Compound & Space group & System & Method & Remark & Result & lab value \\
\hline
TeSe2 & C2/m & +2% uniaxial strain along [001], other dimensions held & HSE06+D3(BJ) & doubtful: it relaxed to a cell whose proportions differ from the given one's by over 8% & theoretical lowest direct bandgap 0.737 eV; E_strain 3.223 meV/atom; uniaxial tensile stress (negative in compression) 2.011 GPa & - \\
LaHf2Cd3In6 & C2/m & - & r²SCAN & without LO-TO splitting & ω_max(Γ) 187 cm^-1 & - \\
HfIrCu & Cmcm & -2.25% biaxial strain in the (010) plane & r²SCAN & - & density of states within about 0.2 eV of the Fermi energy 0.509 states/eV per atom; E_strain 14.92 meV/atom; average in-plane stress (tensile positive) -6.820 GPa & - \\
tulameenite (FePt2Cu) & - & - & PBEsol+SOC & - & net magnetic moment μ 0.87 μB/atom & - \\
ordered ZnGe0.5Si0.5N2 & I-42m & -3% uniaxial strain along [001], other dimensions held & optB86b-vdW & - & E_strain 9.267 meV/atom; uniaxial tensile stress (negative in compression) -8.967 GPa & - \\
Y3Ag2In & P4/mmm & - & r²SCAN & - & formation energy from the elements -0.45 eV per atom & - \\
PdNiSn & P4/nmm & - & HSE & - & density of states within about 0.2 eV of the Fermi energy 0.169 states/eV per atom & - \\
PtSe & R3m & +3% biaxial strain in the (0001) plane, other dimensions held & GGA-PBEsol & - & minimum optical phonon frequency ω_min at the Γ point (imaginary modes negative) 70.96 cm^-1 & - \\
B2Al4P5As & P3m1 & -0.75% biaxial strain in the (0001) plane & HSE & - & theoretical lowest direct bandgap 1.509 eV; E_strain 1.288 meV/atom; average in-plane stress (tensile positive) -1.555 GPa & - \\
KRbCdSnCl6 & R3 & - & PET-OMAD-S (machine-learned potential) & doubtful: the cell and its end members may not have kept one structure & ΔE_mix vs. R-3 Rb2CdSnCl6 and R-3 K2CdSnCl6 0.985 meV/atom & - \\
MoCu & Amm2 & - & PET-OMat-S (machine-learned potential) & - & average volume per atom 14.0 Å^3/atom & - \\
TiTe2 & P63mc & +4.5% biaxial strain in the (0001) plane & r²SCAN & - & density of states within about 0.2 eV of the Fermi energy 0.495 states/eV per atom & - \\
Zn5Se3STe & Cm & - & GGA-PBEsol & - & average volume per atom 22.7 Å^3/atom & - \\
ordered In0.4Ga0.6As & Imm2 & - & GFN1-xTB (tight binding) & - & θD^el 240.1 K & - \\
Ni6InSb & P-6m2 & - & PBEsol+DMFT & - & largest lasting magnetic moment of any d shell in the paramagnetic regime 0.106 μ_B; instantaneous d-shell moment (maximum over sites) 0.987 μ_B; m*/m_band 1.571 & - \\
AuNiS2 & R-3m & - & HSE & - & theoretical VBM–CBM gap 0.00 eV & - \\
ordered Mg0.5Zn0.5O & P3m1 & - & RPA@r2SCAN & - & relative energy E_rel (reference: P-6m2 structure) -12.51 meV/atom & - \\
RbTl2TaO4 & Cm & - & r²SCAN & - & average volume per atom 22.1 Å^3/atom & - \\
ordered Mg0.2Zn0.8Se & I-4m2 & -1.5% biaxial strain in the (001) plane & HSE & - & theoretical lowest direct bandgap 2.631 eV & - \\
ordered Cd0.25Zn0.75S0.75Se0.25 & P3m1 & - & GGA-PBEsol & - & elastic stiffness constant C13 44.57 GPa; elastic stiffness constant C33 129.1 GPa; elastic stiffness constant C44 22.97 GPa; Voigt-Reuss-Hill Poisson ratio ν_VRH 0.326; longitudinal sound speed in the polycrystalline material 4.730 km/s; vt (polycrystal) 2.401 km/s & - \\
Hf2Ta2Al3 & P6/mmm & - & mBEEF & - & formation energy from the elements -0.22 eV per atom & - \\
Zr2TaC3 & P-3m1 & - & HSE & without LO-TO splitting & ω_max(Γ) 659 cm^-1 & - \\
delafossite CuInO2 & R-3m & -0.75% uniaxial strain along [11-20] & HISS & without LO-TO splitting & ω_max(Γ) 706 cm^-1 & unstrained CuInO2 (3-layer polytype, R-3m): highest zone-centre phonon 678 cm⁻¹ (powder, Raman) \\
TiSi2C3 & P3m1 & - & GW (G0W0 from PBE) & - & theoretical VBM–CBM gap 1.75 eV & - \\